Q: What does r²SCAN give for KCaInI4 (Pnma)?
A: The average volume per atom is 43 Å^3/atom.

Task: estimate the r2SCAN+DMFT at 600 K with U = 3 eV and a fixed double counting result for orthorhombic Pd2Ni7 (Immm) (u: 3.0, double counting: fixed, kelvin: 600).
Answer: spectral weight on magnetic ions normalised to the total at the poorer edge of the DMFT energy gap, assigned 0 if there is no gap or a broad band sets it 0.00 %

Task: estimate the GGA-PBEsol result for Y2AlSi (P21/m).
Answer: total magnetic moment per atom 0.0 Bohr magnetons per atom

Q: What does r²SCAN give for the (121) facet of orthorhombic Pd3NaGe2 (Imma)?
A: The specific surface energy is 1.0 J/m^2.

Q: What does r²SCAN give for Cd15ZnSe15S17 (R3)?
A: The average volume per atom is 23 Å^3/atom.

Task: estimate the r²SCAN result for tetragonal BiPr7O8I8 (P4mm).
Answer: incompressibility 24 GPa

Q: What does PBE0 give for tetragonal calcium tetrafluoroborate (I-4m2)?
A: The average volume per atom is 13 Å^3/atom.
In experiments on Ca(BF4)2 (Pbca), the volume is 12.56 Å³/atom (diffraction).

Task: estimate the r²SCAN result for a V_Se⁰ center in orthorhombic WK3AsSe3 (Pnma).
Answer: change in total cell magnetization due to one vacancy 0.00 μB